Calculated properties

With GW (G0W0@HSE06), we obtain for AlAs (+1.5% (110) biaxial strain) a calculated bandgap energy of 2.23 eV. As measured, unstrained AlAs (F-43m) has a band gap of 2.16 eV. With HSE06, we obtain for Al$_5$Ga$_3$As$_8$ (P3m1) a calculated bandgap energy of 1.71 eV. Calculations on PtS (P42/mmc) (+2.25% shear strain between [110] and [001]) with HSE06 yield a calculated bandgap energy of 1.64 eV. Measurements on unstrained PtS (P42/mmc) find an optical gap of 1.4 eV (at an unstated temperature, by diffuse reflectance). Calculations on CuNiSb (F-43m) with HSE06 yield a calculated bandgap energy of 0.00 eV.